β-Si₃N₄ in P6₃/m / PBE+D3(BJ) / calculated smallest direct gap: 4.455 eV [lab value: Si3N4 (cubic spinel, Fd-3m): band gap 4.8 eV (powder, soft X-ray absorption and emission spectroscopy)]
tetragonal Sr₂NiMoO₆, substitutional Cu on the Ni site, 1 in 4 / DFT (r2SCAN) / net spin moment of the cell: 7 μB / largest spin moment on one atom: 1.661 μB
rhombohedral CoAg in R-3m, (10-10) surface plane, 5.4 Å film / DFT (PBEsol) / calculated band gap: 0.00 eV
rock-salt CdS in Fm-3m, (110) surface, 9.5 Å film / DFT (PBEsol) / work function: 5.00 eV [lab value: CdS (wurtzite, P63mc): work function 4.4 eV (n-type)]
NaMnF4 in P21/c, (001) surface, 11.2 Å film / PBEsol+U (remark: doubtful: it includes the strain energy of another functional's geometry) / surface energy: 0.38 J/m²
SnGePI in Pmn21, sheet, 1 layer / HSE06@PBE / electron affinity: 3.90 eV
orthorhombic CdHg₂Te₃ in Imm2, (0 1 0) surface plane, 20.7 Å film / PET-OMat-S (machine-learned potential) / surface energy: 0.11 J/m²
HfTiC2 in C2/m / LAK / density of states within about 0.4 eV of the Fermi level: 0.128 states/eV per atom
hexagonal SrZn₂Cu₃ in P6/mmm / PET-OMAD-S (machine-learned potential) / bulk modulus: 78 GPa
orthorhombic ZrSnSiGeO₈ in Pmmm / DFT (r2SCAN) / volume: 10.7 Å³ per atom
4H-ZnS in P6₃mc, (11-20) surface plane, 7.6 Å film / DFT (PBEsol) / ionization potential: 6.17 eV [lab value: ZnS (phase not stated): ionisation energy 7.6 eV]
rhombohedral InSe in R3m, sheet, 3 layers / PBE0@PBE / ionization potential: 6.13 eV
L10 NiFe in P4/mmm, (1 1 0) surface plane, 7.0 Å film / DFT (LDA) / work function: 4.60 eV
tetragonal Li₂AgF₆ in P4₂/mnm, (1 0 0) surface plane, 7.1 Å film / DFT (PBE) / density of states within about 0.2 eV of the Fermi level: 0.435 states/eV per atom
cubic SnPb₃Se₄ in Pm-3m / MACE-MPA-0 (machine-learned potential) / highest zone-centre vibration of the computed cell: 85.43 cm⁻¹
In₃GaSeS₃, sheet / hybrid DFT (HSE06) / calculated band gap: 2.82 eV
InAlO3 in C2/m, neutral Al-on-In antisite, 30-atom cell, from the pure elements / DFT (PBE) / formation energy: -3.04 eV
tetragonal GeSiO₄ in I4₁md / DFT (PBEsol) / formation energy: -2.22 eV per atom
monoclinic In₂Ga₃As₅ in C2 / vdW-DF / formation energy: -0.32 eV per atom
PdAg₂, (001) film, about 9 Å thick ({110} on the underlying cubic axes) / DFT (PBE) / work function: 4.29 eV
Na3LiH4 in Pm-3m / vdW-DF-cx (remark: doubtful: the cell and its end members may not have kept one structure) / energy of mixing from NaH and LiH in the Fm-3m structure: 40.35 meV/atom
monoclinic CdAl₇ in P2/m, substitutional Zn on the Al site (site 4 of 5), 7.14% Zn / DFT (PBE) / lattice constant a: 4.991 Å / lattice constant b: 2.873 Å / lattice constant c: 9.877 Å / mean distance from the doped site to its 12 nearest neighbours: 2.886 Å / change in volume per atom: -0.230 %
rhombohedral Bi₂Te₃ in R-3m / PBE+D3(BJ) / formation energy: -0.23 eV per atom [lab value: formation enthalpy -78.24 kJ/mol (298 K)]
HfTiO4 in P21 / DFT (PBEsol) / lattice constant a: 4.935 Å / lattice constant b: 5.026 Å / lattice constant c: 5.106 Å / density: 7.721 g/cm³ / mean distance to the nearest neighbour: 1.985 Å / β of the conventional cell: 99.58 ° [lab value: HfTiO4 (Pbcn): density 7.21 g/cm³]